Calculated properties

Boltzmann equation in r2SCAN, with Ag's mass set to 300 gives AgInGeSe4 (space group No. 82) (temperature: 300, mass of: Ag, mass: 300.0) a mean lattice thermal conductivity at 300 K by the Boltzmann equation in r2SCAN, with one element's mass changed of 1.25 W/(m K), a lattice thermal conductivity in its best direction at 300 K by the Boltzmann equation in r2SCAN, with one element's mass changed of 1.27 W/(m K), a lattice thermal conductivity in its worst direction at 300 K by the Boltzmann equation in r2SCAN, with one element's mass changed of 1.21 W/(m K), a ratio of the best direction's lattice thermal conductivity to the worst's at 300 K by the Boltzmann equation in r2SCAN, with one element's mass changed of 1.04, a mean lattice thermal conductivity with one isotope of each element at 300 K by the Boltzmann equation in r2SCAN, with one element's mass changed of 1.26 W/(m K) and a mean width of the phonons, as a share of their frequency, at 300 K by the Boltzmann equation in r2SCAN, with one element's mass changed of 2.46 %.
r2SCANh gives BiGaO3 (space group No. 161) a static dielectric constant of 35.5.
Measurements on NiFe2O4 (Fd-3m) find a density of 5.38 g/cm³ (theoretical (fully dense) density). r2SCAN+U predicts that inverse spinel nickel ferrite (space group No. 74) has a density of 5.34 g/cm³ and an energy above competing phases of -29 meV/atom.
r2SCAN gives CaCuAl4 (space group No. 63) a phonon-limited resistivity at 300 K along the best direction in r2SCAN of 10.37 μΩ cm.
r2SCAN gives CaCu2In (space group No. 51) a formation energy of -0.28 eV per atom.
r2SCAN+U predicts that a (100) slab of Cs2TlMoF6 (space group No. 225) has a surface energy of 0.28 J/m².
HSE06, intrinsic part, bands filled at 300 K gives nevskite (bismuth monoselenide) (space group No. 164) a spin Hall conductivity in HSE06 of 185 ħ/e S/cm and a spin Hall conductivity in HSE06 with the spin along its own flow of 101 ħ/e S/cm.
r2SCAN+rVV10 predicts that K2GeSe3 (space group No. 2) has a volume of 30.7 Å³ per atom.
r2SCAN+U+rVV10 predicts that NaMn3Br8 (space group No. 12) has a largest atomic moment of 4.49 μB, a magnetisation of 0.50 T, a size of the spin polarisation at Fermi level of 100 % and a lead of parallel spins over the best other order of 4 meV per magnetic atom.
r2SCANh predicts that orthorhombic indium molybdate has a calculated least direct gap of 5.42 eV, a density of 3.76 g/cm³ and an energy above competing phases of -48 meV/atom.
Experimentally, GeO2 (P42/mnm) has a thermal conductivity of 52.9 W/(m K) (film, 1100 nm, along c, 300 K, time-domain thermoreflectance). HSE06 gives tetragonal germanium dioxide a lattice thermal conductivity along a at 300 K by the Boltzmann equation in HSE06 of 38.29 W/(m K), a lattice thermal conductivity along b at 300 K by the Boltzmann equation in HSE06 of 38.29 W/(m K), a lattice thermal conductivity along c at 300 K by the Boltzmann equation in HSE06 of 62.81 W/(m K), a free path beyond which half of the heat is carried at 300 K by the Boltzmann equation in HSE06 of 64.1 nm, a mean lattice thermal conductivity with one isotope of each element at 300 K by the Boltzmann equation in HSE06 of 48.94 W/(m K) and a share of the heat-carrying phonons' scattering that is by four-phonon collisions at 300 K by the Boltzmann equation in HSE06 of 2.0 %.
r2SCAN predicts that Ag3AsSe4 (space group No. 31) has an electron-phonon coupling λ with 0.05 holes per atom in r2SCAN of 0.308, a logarithmic mean energy of the phonons that couple with 0.05 holes per atom in r2SCAN of 8.1 meV, a superconducting temperature by anisotropic theory with 0.05 holes per atom in r2SCAN of 0.0 K and a superconducting temperature with 0.05 holes per atom in r2SCAN of 0.0 K.